Computed values

GW (G₀W₀@r2SCAN) predicts that tetragonal CsCa$_4$As$_3$ (space group P4/mmm) has a theoretical minimum direct band gap of 1.948 eV.

r²SCAN predicts that Pb2Be2SSe3 (space group P3m1) has a theoretical minimum direct band gap of 0.945 eV.

WC gives rhombohedral BaBi$_2$ZrO$_6$ (space group R$\bar{3}$) (at 4.5 GPa) a theoretical minimum direct band gap of 2.186 eV.

rVV10 predicts that monoclinic In$_4$Se$_5$S (space group Cm) (+1.2% uniaxial strain along [010]) has a theoretical minimum direct band gap of 0.374 eV.

HSE06 gives h-BN (-0.75% uniaxial strain along [1-100]) a theoretical minimum direct band gap of 6.044 eV. In experiments on BN (hexagonal (layered), P63/mmc), the smallest direct gap is 6.42 eV (film, 300 K, photocurrent excitation spectroscopy).

HSE06 gives CdZn2STeSe (space group C2) a theoretical minimum direct band gap of 1.837 eV.

r2SCAN0 predicts that rhombohedral MgCdTe$_2$ (space group R3m) (-2% uniaxial strain along [0001]) has a theoretical minimum direct band gap of 3.057 eV.

mTASK predicts that tetragonal Ga$_2$CS (space group I$\bar{4}$2d) (-2.4% biaxial strain in the (100) plane) has a theoretical minimum direct band gap of 2.565 eV.

r2SCAN+rVV10 predicts that orthorhombic RbAu$_2$PTe$_4$ (space group I222) has a theoretical minimum direct band gap of 0.340 eV.

GW (G₀W₀@PBE) gives rhombohedral Mg$_2$SSe (space group R$\bar{3}$m) (+1% biaxial strain in the (0001) plane, other dimensions held) a theoretical minimum direct band gap of 4.007 eV.

HSE06 predicts that tetragonal ScAl$_5$N$_6$ (space group P$\bar{4}$m2) (-0.8% biaxial strain in the (110) plane) has a theoretical minimum direct band gap of 3.967 eV.

HSE06+D3(BJ) predicts that Au4H4SeS3 (space group Cm) has a theoretical minimum direct band gap of 2.458 eV.